Cu2SiSe3 in Imm2, no. 44
functional: r2SCAN+rVV10
bulk modulus: 76 GPa

La6GaSi2(101) surface in Immm, no. 71
functional: r2SCAN+rVV10
vacuum work function: 3.31 eV

thortveitite (scandium disilicate) in C2/m, no. 12, (110) surface plane
functional: r²SCAN
γ_surf: 1.04 J/m²

NaMgAs in P4/nmm, no. 129
functional: r²SCAN
average volume per atom: 22.9 Å3/atom
experimental value: volume 23.18 Å³/atom (diffraction)

Lu8Y7MoO18(O2)7 in Cm, no. 8
functional: HSE
calculated band-gap energy: 2.32 eV

Ba3TaAs3O in Pnma, no. 62
functional: HSE
calculated smallest direct gap: 1.68 eV
calculated Eg^SOC: 1.61 eV

ScGaO3(100) surface in C2/m, no. 12
functional: r2SCAN+rVV10
IE (semilocal DFT): 6.70 eV
semilocal EA: 2.52 eV

TaBO4 in I41/amd, (101) surface
functional: r²SCAN
remark: with the H2O split
cation-site H2O adsorption energy: -0.84 eV
cation-site adsorption energy of H2O relative to that of NH3: -0.02 eV

Sr7LaTi8O24 in Pm-3m, no. 221, ISPIN = 1
functional: r²SCAN
average volume per atom: 12.0 Å3/atom

CdGaBO4 in I-4, no. 82
functional: HSE
calculated band-gap energy: 4.28 eV

MgMn6Sn6(0001) surface in P6/mmm, no. 191
functional: RPBE
RPBE ΔE_ads(*H): -0.55 eV
OH adsorption energy (RPBE): -0.25 eV
RPBE adsorption energy difference ΔE_H − ΔE_OH: -0.30 eV

Sc3Ir2Cu in P-3m1, no. 164
functional: r²SCAN
average volume per atom: 16.7 Å3/atom

Au2CdSn in P21/m, no. 11
functional: r²SCAN
shear elastic modulus: 12 GPa
tensile modulus: 35 GPa

niobium disulfide in P63/mmc, no. 194
functional: r2SCAN+rVV10
sliding barrier ΔE_slide: 2.93 meV Å⁻²
interlayer slip barrier (harder-to-shear interface if there are two): 2.93 meV Å⁻²

KMnAs(001) surface in P4/nmm, no. 129
functional: r2SCAN+rVV10
γ_surf: 0.22 J/m²

CoSbSe(20-1) surface in P2/m, no. 10
functional: r²SCAN
vacuum work function: 4.97 eV

hafnium tungstate in C2/c, no. 15
functional: HSEsol
average volume per atom: 12.4 Å3/atom

LuWN2 in P63/mmc, no. 194
functional: r²SCAN
total magnetic moment per atom: 0.00 μB/atom

Zn24TaV15O64 in Cm, no. 8
functional: r²SCAN
calculated density: 5.07 g/cc
energy relative to competing phases: 7 meV per atom
cohesive energy (E_coh): 5.00 eV/atom

stannite CuZn2InSe4
functional: the study of doping limits (r2SCAN, against HSE06's band edges)
p-type doping limit relative to the valence band maximum: 0.30 eV
n-type dopability limit below the conduction-band minimum (CBM): 0.17 eV

orthorhombic BaNi2P4(011) surface, ISPIN = 1
functional: r²SCAN
vacuum work function: 2.84 eV

YTaGe in P4/nmm, no. 129
functional: GGA-PBEsol
E_form: -0.66 eV/atom

BaNi3V2O8(OH)2 in R-3m, no. 166
functional: r2SCAN+U
calculated smallest direct gap: 2.75 eV
calculated Eg^SOC: 2.72 eV

LaCrO3 in Pnma, ion: O, by: vacancy, directions: 3
functional: r2SCAN+U (on a learned potential's structures, which DFT didn't relax again where its forces were small, with any size correction from that potential's own relaxations)
remark: here with no correction for the supercell's size
3D percolation barrier for vacancy-mediated O migration: 1.00 eV

MgVO3(120) surface in Pnma, no. 62
functional: r2SCAN+U
cation-site H2O adsorption energy: -0.88 eV
cation-site CO adsorption energy: -0.36 eV
cation-site adsorption energy of CO relative to that of H2O: 0.52 eV

Cu4In in I4/m, no. 87
functional: r²SCAN
calculated density: 9.17 g/cc
energy relative to competing phases: 40 meV per atom
cohesive energy (E_coh): 3.58 eV/atom
DOS at the Fermi level: 0.29 per eV per atom

Nd2CoGe2 in C2/m, no. 12
functional: r²SCAN
remark: 4f moments left out
total magnetic moment per atom: 0.15 μB/atom

Y2Si in Cmcm, no. 63
functional: r²SCAN
calculated band-gap energy: 0.00 eV

alpha-cesium tin bromide(110) surface
functional: r2SCAN+rVV10
CO adsorption energy E_ads from the exchange-correlation functional used in this trial: -0.172 eV
CO bond length after adsorption: 1.125 angstrom

HfTa3C2(0001) surface in P-3m1, no. 164
functional: r²SCAN
vacuum work function: 4.82 eV

LaZnPb(10-12) surface in P63/mmc, no. 194
functional: r²SCAN
γ_surf: 0.98 J/m²

LaNiGeH in P4/nmm, (201) surface, no spin
functional: r²SCAN
γ_surf: 1.15 J/m²